DFT results

r2SCAN predicts that SrSiSO2 (P4/mmm) has an average volume per atom of 13.2 A^3/atom.
rigid-ion Morse (force field) gives Ba2SrCaO4 (P4/mmm) an average volume per atom of 18.3 A^3/atom.
PET-OMAD-S (machine-learned potential) predicts that hafnium aluminum gallium sulfide (Hf<sub>4</sub>AlGaS) (P-1) has an average volume per atom of 18.6 A^3/atom.
PET-OMAD-S (machine-learned potential) gives Ag<sub>2</sub>SiS<sub>3</sub> (Cmc2<sub>1</sub>) an average volume per atom of 20.5 A^3/atom.
r2SCAN predicts that CaAgGa<sub>4</sub> intermetallic (C2/m) has an average volume per atom of 19.7 A^3/atom.
Experiment gives Rb2O (Fm-3m) a volume of 25.52 Å³/atom (diffraction). PET-OMat-S (machine-learned potential) gives antifluorite rubidium(I) oxide an average volume per atom of 27.0 A^3/atom.
MACE-MPA-0 (machine-learned potential) gives Zr<sub>2</sub>N<sub>2</sub>O (I4/mmm) an average volume per atom of 18.3 A^3/atom.
PET-MAD-S 1.6 (machine-learned potential) gives Cu<sub>2</sub>ZnGeTeSe<sub>3</sub> (Cm) an average volume per atom of 23.1 A^3/atom.
r2SCAN gives wurtz-stannite Ag<sub>2</sub>ZnSiS<sub>4</sub> an average volume per atom of 20.8 A^3/atom.
PBEsol gives Na<sub>5</sub>HF<sub>4</sub> (C2/m) an average volume per atom of 12.6 A^3/atom.
r2SCAN+D3(BJ)-ATM gives In<sub>2</sub>Al<sub>3</sub>P<sub>3</sub>As<sub>2</sub> (Imm2) an average volume per atom of 23.2 A^3/atom.
r2SCAN gives Rh<sub>4</sub>Co intermetallic (I4/m) an average volume per atom of 13.3 A^3/atom.